Calculated properties

compound; space group; system; measured; theory; remark; result
Mg-Cd compound Mg2Cd; C2/c, No. 15; -; -; DFT (LDA); -; mean atomic volume 20.1 Å^3/atom
La2PTe; P4/mmm, No. 123; in the La2AsTe lattice; -; WC; -; "density of electronic states g(E) within roughly 0.2 eV on either side of the Fermi level 0.403 states/eV per atom; average band velocity magnitude at E_F 6.491 10⁵ m/s"
ZrCs2Cl4Br2; C2/m, No. 12; -; -; DFT (r2SCAN); without LO-TO splitting; highest Γ-point phonon frequency 300 cm-1
lanthanum copper antimonide (LaCuSb); P-6m2, No. 187; in the LaPtSb lattice; -; DFT (PBEsol); -; "ab-plane ρ × λ 18.30 10⁻¹⁶ Ω m²; ρλ along the c-axis 13.72 10⁻¹⁶ Ω m²"
SnSiC; Imm2, No. 44; in the GeSiC lattice; -; PET-OMat-S (machine-learned potential); -; frequency of the lowest Γ-point optical mode (negative values denote imaginary frequencies) 70.19 cm-1
Ti3IrCo2; P4/mmm; -; -; hybrid DFT (HSE06); -; net spin moment 0.42 Bohr magnetons per atom
AlB3N4; P-4m2; -1.5% uniaxial strain along [110]; -; GW (G₀W₀@HSE06); -; theoretical VBM–CBM gap 4.98 eV
tantalum niobium titanium carbide (Ta4NbTiC3); P3m1, No. 156; -; -; DFT (PBEsol); doubtful: the k-mesh, or the interpolation on it, may be too coarse; density of electronic states g(E) within roughly 0.2 eV on either side of the Fermi level 0.464 states/eV per atom
Y-Zr-Zn compound YZrZn2; P4/mmm, No. 123; -; -; SevenNet-0 (machine-learned potential); -; bulk elastic modulus 78 GPa
thallium indium sulfide (TlInS); Cmcm, No. 63; biaxial ε_∥ = -2.4%, (001) plane; -; PET-OMAD-S (machine-learned potential); without LO-TO splitting; highest Γ-point phonon frequency 222 cm-1
L12 Co3Ta; Pm-3m, No. 221; -; -; DFT (PBEsol); without LO-TO splitting; highest Γ-point phonon frequency 266 cm-1
hexagonal diamond Si; P63/mmc, No. 194; uniaxial strain ∥ [0001]: +1%, transverse dimensions constant; unstrained Si (4-layer polytype, P63/mmc): band gap = 1.2 eV (optical transmission); HSE12; -; theoretical VBM–CBM gap 1.28 eV
In3AlAs2Sb2; Pmm2; -; -; DFT (LDA); -; mean atomic volume 29.2 Å^3/atom
beryllium cadmium zinc telluride (Be2CdZnTe4); P3m1, No. 156; -; -; MGGAC; -; average electron effective mass 0.39 mₑ
Mg-Y-Au-Cd compound MgYAu2Cd2; P-3m1, No. 164; biaxial ε_∥ = +1%, (0001) plane; -; hybrid DFT (HSE06); -; mean atomic volume 21.7 Å^3/atom
TiRuAl2; Fm-3m; -; -; DFT (LDA); doubtful: it includes the strain energy of another functional's geometry; E_f -0.44 eV/atom